Crystal & Symmetry & System & Functional & Remark & Result & experimental value \\
\hline
Ti2Pt2InSb & I-42d & +2.4% biaxial strain in the (001) plane, other dimensions held & PBEsol & doubtful & electron effective mass 0.75 m₀ & - \\
CaMn2As2 & P-3m1 & - & PET-OMat-S (machine-learned potential) & not the ground state & mean atomic volume 19.4 Å³/atom & - \\
MgScAl$_6$ & P4/mmm & - & LDA & - & density of states within about 0.2 eV of the Fermi energy 0.416 states/eV per atom & - \\
C15 ZrCo$_2$ & - & (001) biaxial strain, ε = +0.5% & MACE-MPA-0 (machine-learned potential) & - & lowest zone-centre optic mode frequency (negative when imaginary) 103.8 1/cm & - \\
CrCoPt6 & P4mm & -1% biaxial strain in the (001) plane & PET-OMat-S (machine-learned potential) & - & ΔE vs. the undeformed cell 2.321 meV per atom; average in-plane stress (tensile positive) -2.590 GPa & - \\
Ba4SnGe3O12 & P1 & -1% biaxial strain in the (001) plane & PBEsol & doubtful & reciprocal of the direction-averaged inverse hole effective mass 2.808 m₀ & - \\
Ti2InN & P63/mmc & - & r²SCAN & - & mean atomic volume 14.4 Å³/atom & - \\
CaInI3 & R3m & - & PBEsol & - & electron effective mass 0.66 m₀ & - \\
auric chloride & P2$_1$/c & (001) biaxial strain, ε = +1.5% & r²SCAN+D3(BJ) & doubtful: two programs disagree under rev-vdW-DF2 & unit-cell parameter b 11.10 Å & AuCl3 (P21/c): a = 6.57, b = 11.04, c = 6.44 Å (X-ray cell quoted from Acta Cryst. 11, on the paper's own axes) \\
rock-salt hafnium(III) nitride & - & +2.4% strain applied along the [111] axis & HSE06 & - & mean atomic volume 11.7 Å³/atom & unstrained HfN (Fm-3m): volume 11.53 Å³/atom (diffraction) \\
Ti$_5$Al$_{11}$ & P4mm & - & optB88-vdW & - & calculated band gap 0.00 eV & - \\
Mg$_2$SnCdTe$_4$ & C2/m & - & PET-MAD-S 1.6 (machine-learned potential) & - & lowest zone-centre optic mode frequency (negative when imaginary) 46.22 1/cm & - \\
SnTi$_2$Se$_6$ & C2/m & - & rev-vdW-DF2 & - & mean atomic volume 23.9 Å³/atom & - \\
Li$_2$MnZrSe$_4$ & P2/m & spins antiparallel between neighbouring (001) planes & SOGGA & - & density of states within about 0.4 eV of the Fermi energy 0.215 states/eV per atom; largest on-site spin moment 4.232 μB & - \\
ordered LaCuAl$_{0.5}$Ga$_{2.5}$ & Amm2 & - & r²SCAN & - & E$_f$ -0.58 eV atom⁻¹ & - \\
Sc$_2$TiNbGe$_2$ & P$\bar{4}$m2 & (001) biaxial strain, ε = +3% & r²SCAN & - & calculated band gap 0.00 eV & - \\
chromium(III) vanadate & Cmmm & - & BLYP & doubtful & net spin moment 0.50 μ_B/atom & - \\
Sr4CoNi3Ga8 & Cm & - & HSE06 & - & E$_f$ -0.39 eV atom⁻¹ & - \\
Ti$_2$NbGe$_2$ & P4/mbm & - & MACE-MPA-0 (machine-learned potential) & - & E$_f$ -0.64 eV atom⁻¹ & - \\
Y$_2$TaMoCSi$_2$ & Cm & - & HSE06 & - & mean atomic volume 18.0 Å³/atom & - \\
LaSc$_3$As$_4$Te$_4$ & Pm & - & PBEsol & - & E$_f$ -1.09 eV atom⁻¹ & - \\
ScSb2O4Cl & P4/mmm & on the lattice of LuSb2O4Cl & HSE12 & - & calculated band gap 2.10 eV & - \\
CdZn5S6 & R3 & - & HSE06 & - & calculated lowest direct bandgap 3.095 eV & - \\
K$_2$ZnSe$_2$ & Ibam & - & PBEsol & - & isotropic shear modulus μ (Hill approximation) 10.84 GPa; Hill-averaged Young's modulus 28.22 GPa; isotropic Poisson ratio (VRH) 0.301; aggregate compressional wave velocity V$_P$ 3.308 km/s; transverse acoustic velocity v$_T$ in polycrystalline form 1.763 km/s & - \\
KLi$_2$AcBi$_2$ & P$\bar{3}$m1 & - & SevenNet-0 (machine-learned potential) & - & mean atomic volume 32.3 Å³/atom & - \\
Ag$_4$SO$_5$ & I4/m & - & SG4 & - & density of states within about 0.2 eV of the Fermi energy 0.505 states/eV per atom & - \\
NiPtCuAl$_3$ & Pmm2 & P = 7.5 GPa & HSE06 & - & density of states within about 0.2 eV of the Fermi energy 0.265 states/eV per atom & - \\
Hf$_3$Pd$_4$Si$_4$ & Immm & - & SevenNet-l3i5 (machine-learned potential) & - & bulk modulus 175 GPa & - \\
antimony(V) chloride & P6$_3$/mmc & P = 1.5 GPa & rev-vdW-DF2 & doubtful & reciprocal of the direction-averaged inverse hole effective mass 3.163 m₀ & - \\
HfSnVS$_6$ & P312 & - & rev-vdW-DF2 & - & calculated band gap 0.00 eV & - \\
Fe$_2$Pd$_3$Ni$_3$ & Pmmm & (001) biaxial strain, ε = -3% & LDA & - & density of states within about 0.2 eV of the Fermi energy 0.883 states/eV per atom; spin polarization ratio near the Fermi energy -62.25 %; largest on-site spin moment 2.972 μB; E$_{MCA}$ (positive: easy axis, negative: easy plane) 0.058 meV per atom; E$_{MCA}$/V (easy axis positive) 0.798 MJ/m³; orbital moment m$_{orb}$ of the most strongly magnetic element 0.064 μB & - \\
MnGaAl & P42/mmc & - & LAK & - & net spin moment 0.69 μ_B/atom & - \\